Simulation summary

Calculations on AlMoFe2 (space group Fm-3m, cubic) with r2SCAN yield a ΔEf of -0.11 eV atom⁻¹.

With r²SCAN+DMFT at 600 K with a fixed double counting, we obtain for Be4FeNb (space group F-43m, cubic) (double counting: fixed, bands: r2scan, kelvin: 600) a magnetic-ion character at the poorer band edge in DMFT, set to 0 if gapless or if a wide band determines the gap of 0.00 %.

Calculations on Ti2MoN4 (space group Pnnm) with r2SCAN yield a theoretical density of 5.62 g/cc, an E_compound − E_competing phases of 96 meV per atom, a cohesive energy (E_coh) of 6.15 eV atom⁻¹ and an electronic density of states at the Fermi level N(EF) of 0.07 per eV per atom.

With HSE06 fit to orders, we obtain for MoFeO3 (space group C2/m, monoclinic) (transition: Curie) a θCW (HSE06, fit to magnetic configurations) of -1563 K.

With r²SCAN+rVV10, we obtain for CoCu2As4 (space group P2/c) (no spin) a theoretical density of 6.93 g/cc, a cohesive energy (E_coh) of 3.59 eV atom⁻¹ and an electronic density of states at the Fermi level N(EF) of 0.356 per eV per atom.

Calculations on Co2Zr6C5N (space group Pmmm, orthorhombic) with PBEsol yield a bulk modulus K of 219 GPa.

Calculations on SnCa3O4 (space group P2_1/m, monoclinic) with r2SCAN yield a computed smallest direct band-gap energy Eg,dir of 2.10 eV.

With r2SCAN, we obtain for Ir6SrBaNaKGe6 (space group P4mm, tetragonal) a net spin moment of 0.00 μ_B/atom.

Calculations on CuCaGe2O6 (space group C2/c, monoclinic) with r²SCAN+U (remark: not an altermagnet) yield a transport spin polarization for the optimal current direction of 0.00 %, a largest altermagnetic band splitting of 0.00 eV and an avg. altermagnetic splitting ΔE_avg of 0.000 eV.

Calculations on the (100) surface of Ba10Ni5O17 (space group C2/m) with r2SCAN yield a surface energy per unit area of 0.40 J m-2.

Calculations on NiZr2Ge2 (space group C2/m, monoclinic) with r2SCAN yield a shear modulus G of 83 GPa and an elastic modulus (E) of 210 GPa.

Calculations on Co2LaCaN2 (space group P-4m2, tetragonal) with r2SCAN yield a theoretical density of 5.75 g/cc, an E_compound − E_competing phases of 103 meV per atom, a cohesive energy (E_coh) of 4.94 eV atom⁻¹ and an electronic density of states at the Fermi level N(EF) of 0.51 per eV per atom.

Calculations on berlinite (aluminum phosphate) with the RPA on the volume (on r²SCAN's orbitals) yield a RPA atomic volume of 12.90 Å³ per atom. Experiment gives AlPO4 (P3221) a volume of 12.89 Å³/atom (diffraction).

With r2SCAN, we obtain for RbSc3In3(NO2)F20 (space group Pm) a net spin moment of 0.00 μ_B/atom.

With r2SCAN, we obtain for Mn2SrSiAs (space group I4mm, tetragonal) a theoretical density of 4.98 g/cc, an E_compound − E_competing phases of 132 meV per atom, a cohesive energy (E_coh) of 3.80 eV atom⁻¹ and an electronic density of states at the Fermi level N(EF) of 0.17 per eV per atom.

Calculations on ScMnCdHoO6 (space group P4/nmm, tetragonal) with r²SCAN+U (remark: 4f moments left out) yield a maximum local magnetic moment of 2.47 Bohr magnetons, a saturation magnetic polarisation Js of 0.00 T and an energetic preference for ferromagnetism over the lowest-lying alternative ordering of -17.4 meV per magnetic atom.

With r2SCAN, we obtain for NbFeCoGa (space group F-43m) a maximum local magnetic moment of 1.75 Bohr magnetons, a saturation magnetic polarisation Js of 0.00 T, an abs(P(EF)) of 0.00 % and an energetic preference for ferromagnetism over the lowest-lying alternative ordering of -132 meV per magnetic atom.

Calculations on ZnHgAs4 (space group C2, monoclinic) with r²SCAN+rVV10 yield a net spin moment of 0.00 μ_B/atom.

With r2SCAN, we obtain for NiTh2C2 (space group I4/mmm, tetragonal) a ΔEf of -0.46 eV atom⁻¹.

Calculations on SrSb2O5 (space group P-1) with the learned potential PET-MAD, at its own relaxed structure and not DFT's yield a volume V after geometry optimisation with a machine-learned force field of 15.37 Å³ per atom, a MLIP formation energy (MLIP-relaxed structures) of -1.965 eV atom⁻¹ and a formation energy with respect to competing phases, with relaxations and energies from the same ML interatomic potential of 78 meV per atom.

Calculations on SnCrF7 (space group P2_1, monoclinic) with r²SCAN+U+rVV10 (remark: the magnetic order is undecided) yield a maximum local magnetic moment of 2.40 Bohr magnetons, a saturation magnetic polarisation Js of 0.33 T and an energetic preference for ferromagnetism over the lowest-lying alternative ordering of 0.0 meV per magnetic atom.

With r2SCAN, we obtain for Fe3Ti5C (space group P4/mmm, tetragonal) a maximum local magnetic moment of 1.33 Bohr magnetons, a saturation magnetic polarisation Js of 0.00 T and an abs(P(EF)) of 8 %.

With r2SCAN, we obtain for Mn2CaGeN4 (space group Pc, monoclinic) a theoretical density of 4.57 g/cc, an E_compound − E_competing phases of 160 meV per atom and a cohesive energy (E_coh) of 4.48 eV atom⁻¹.

Calculations on Fe2MnF8 (space group Fmmm, orthorhombic) with r²SCAN+U yield a theoretical density of 3.55 g/cc and an E_compound − E_competing phases of 27 meV per atom.

With r²SCAN+U, we obtain for NiAgY2O5 (space group Pbcm, orthorhombic) a volume per atom of 14.5 Å³ per atom.

With r2SCAN, we obtain for Ga5Cu2O2N (space group R3m, rhombohedral) a volume per atom of 12.8 Å³ per atom.

With r²SCAN+rVV10, we obtain for ZrBi2O5 (space group P1, triclinic) a ΔEf of -2.21 eV atom⁻¹.

With r²SCAN+rVV10, we obtain for GaZnSi2P4 (space group P1, triclinic) a computed smallest direct band-gap energy Eg,dir of 0.22 eV.

With PBEsol+DMFT at 600 K with a fixed double counting, we obtain for Rh2Fe2ThYGeSi3 (space group P4mm, tetragonal) (double counting: fixed, bands: pbesol, kelvin: 600) a magnetic-ion character at the poorer band edge in DMFT, set to 0 if gapless or if a wide band determines the gap of 0.00 %.

With G0W0 from HSE06, we obtain for Cu3Sr2O5 (space group Immm, orthorhombic) a minimum spin-conserving direct band gap (HSE06+G0W0) of 3.65 eV, a splitting between majority- and minority-spin conduction band edges in HSE06-based G0W0 of 0.00 eV, an Eg (G0W0/HSE06) of 3.22 eV and a valence band edge spin splitting (HSE06+G0W0) of 0.00 eV.

Calculations on Nb2La3Ge2 (space group Pbcm, orthorhombic) with r2SCAN yield a ΔEf of -0.27 eV atom⁻¹.

With r²SCAN+rVV10, we obtain for SbBr2Cl9 (space group P-1, triclinic) a shear modulus G of 5 GPa and an elastic modulus (E) of 13 GPa.